Task: estimate the DFT-PBEsol result for Cu replacing Al in AlAs (site fraction 1/16).
Answer: substitutional energy 2.4 eV

Task: estimate the DFT (LDA) result for rhombohedral Y3Sc2 (space group R-3m).
Answer: electronic density of states near the Fermi level (within about 0.2 eV) 1.663 states/eV per atom

Q: What does DFT-PBEsol give for the (010) orthorhombic TaAu5 surface (space group Amm2) (d_slab = 5.6 Å) (remark: doubtful: the cells may differ in a second way, such as a distortion that only some of them made, so their differences needn't come from the stated change)?
A: The electronic density of states near the Fermi level (within about 0.2 eV) is 0.494 states/eV per atom.

Task: estimate the r2SCAN+rVV10 result for the (110) tetragonal ZnO surface (space group I4cm) (d_slab = 4.5 Å).
Answer: E_vac − E_CBM 4.3 eV
Measurements on ZnO (P63mc) find an electron affinity of 4.5 eV.

Task: estimate the OFR2 result for orthorhombic NbCoTe2 (space group Cmce) (remark: doubtful: it includes the strain energy of another functional's geometry).
Answer: ΔEf -0.4 eV atom⁻¹

Task: estimate the DFT-PBEsol result for the (110) cubic IrNiSi surface (space group F-43m) (d_slab = 3.8 Å).
Answer: surface formation energy 2.4 J/m²

Q: What does DFT-PBEsol give for orthorhombic ZnHg2Te3 (space group Cmc2_1)?
A: The average volume per atom is 32 A^3/atom.

Task: estimate the DD-PBE0 result for YIn6GaN8 (space group P-42m).
Answer: computed largest spacing between adjacent energy levels near the Fermi level 0.870 eV and computed highest occupied to lowest unoccupied eigenvalue gap 0.870 eV

Task: estimate the DFT-PBEsol result for a 2D slab of BiSbSe3 (remark: doubtful).
Answer: ionization energy 5.6 eV

Q: What does DFT-PBEsol give for the neutral Al vacancy (site 1 of 4) in trigonal WMoCuAl9 (space group P312) (36-site supercell)?
A: The electronic density of states near the Fermi level (within about 0.4 eV) is 0.484 states/eV per atom.

Q: What does TM give for the (010) monoclinic ZrWMoN2 surface (space group Cc) (d_slab = 7.8 Å)?
A: The work function Φ is 3.4 eV.

Q: What does r2SCAN+D3(BJ)-ATM give for a neutral N interstitial defect in trigonal Hf6O (space group P-31m) (Hf-rich case, periodic cell with 28 atoms)?
A: The defect formation energy is -4.0 eV.

Task: estimate the DSH result for tetragonal ZnGa2SnN4 (space group I-4).
Answer: computed largest spacing between adjacent energy levels near the Fermi level 2.252 eV and computed highest occupied to lowest unoccupied eigenvalue gap 2.252 eV

Q: What does hybrid DFT (HSE06) give for the neutral S vacancy (5-fold site) in tetragonal Sn4S5 (space group I4/m) (S-rich case, periodic cell with 36 atoms) (remark: doubtful: it includes the strain energy of another functional's geometry)?
A: The defect formation energy is -0.4 eV.

Q: What does DFT (r2SCAN) give for neutral interstitial Zn in tetragonal LaScZn2 (space group P4/mmm) (32-site supercell)?
A: The maximum host-atom displacement is 0.369 angstrom.

Q: What does SevenNet-l3i5 (machine-learned potential) give for tetragonal Y2ScCu3 (space group P4/mmm)?
A: The ΔEf is -0.3 eV atom⁻¹.

Q: What does TM give for Bi replacing Te (site 1 of 3) in orthorhombic Ag2SnTe3 (space group Fdd2) (site fraction 1/12)?
A: The computed highest occupied to lowest unoccupied eigenvalue gap is 0.000 eV.

Task: estimate the r2SCAN+rVV10 result for tetragonal TiNiGe2 (space group P4/nmm).
Answer: ΔEf -0.5 eV atom⁻¹

Task: estimate the MGGAC result for trigonal Zr3Se2Te4 (space group P-3m1).
Answer: electronic density of states near the Fermi level (within about 0.4 eV) 0.211 states/eV per atom

Task: estimate the TASK result for Sn replacing Al (next to 4 As) in orthorhombic Al3BP2As2 (space group Pmm2) (site fraction 1/12).
Answer: computed largest spacing between adjacent energy levels near the Fermi level 1.300 eV and computed highest occupied to lowest unoccupied eigenvalue gap 0.000 eV

Q: What does r2SCAN+rVV10 give for O substituting for N (site 4 of 6) in TiVW4N6 (space group Pm) (1 in 12)?
A: The electronic density of states near the Fermi level (within about 0.4 eV) is 0.467 states/eV per atom.

Q: What does DFT-PBEsol give for tetragonal IrIn2 (space group I4/mcm)?
A: The average volume per atom is 20 A^3/atom.

Task: estimate the hybrid DFT (HSE06) result for the (110) tetragonal ZrTiO4 surface (space group I4_1md) (d_slab = 9.4 Å).
Answer: computed electronic band gap 4.7 eV
As measured, bulk ZrTiO4 (alloy, Pbcn) has a band gap of 3.65 eV (diffuse reflectance at room temperature).

Task: estimate the WC result for the (001) cubic K3WS4 surface (space group I-43m) (d_slab = 19.0 Å) (remark: doubtful).
Answer: electronic density of states near the Fermi level (within about 0.2 eV) 0.694 states/eV per atom

Q: What does r2SCAN+rVV10 give for Cr substituting for Ti in TiS (space group P63/mmc) (1 in 18)?
A: The degree of spin polarisation around EF is 1.36 %, the net μ_spin per cell is 0.947 μ_B and the maximum local spin moment is 3.395 μ_B.

Q: What does DFT-PBEsol give for Cu substituting for Co in W2IrCo (space group P4/mmm) (1 in 8)?
A: The electronic density of states near the Fermi level (within about 0.4 eV) is 0.583 states/eV per atom.

Task: estimate the DFT (LDA) result for cubic V14PdIr (space group Pm-3m) (remark: doubtful: it includes the strain energy of another functional's geometry).
Answer: ΔEf -0.2 eV atom⁻¹

Task: estimate the hybrid DFT (HSE06) result for Pt replacing Au in hexagonal Zr4AuSnC2 (space group P-6m2) (site fraction 1/4).
Answer: electronic density of states near the Fermi level (within about 0.4 eV) 0.436 states/eV per atom

Q: What does DFT-PBEsol give for the (0001) C40 TiSi2 surface (d_slab = 6.5 Å)?
A: The electronic density of states near the Fermi level (within about 0.2 eV) is 0.823 states/eV per atom.

Q: What does optB88-vdW give for Zr replacing Ta in tetragonal TaRuPd2 (space group P4/mmm) (site fraction 1/8)?
A: The electronic density of states near the Fermi level (within about 0.4 eV) is 0.705 states/eV per atom.

Task: estimate the hybrid DFT (HSE06) result for the (100) monoclinic Fe2Pd3Ni surface (space group C2/m) (d_slab = 15.8 Å).
Answer: computed electronic band gap 0.0 eV

Task: estimate the r2SCAN+rVV10 result for neutral interstitial Li in monoclinic Li2NiCuO4 (space group P2/m) (32-atom cell, chemical potentials of the pure elements).
Answer: defect formation energy -1.6 eV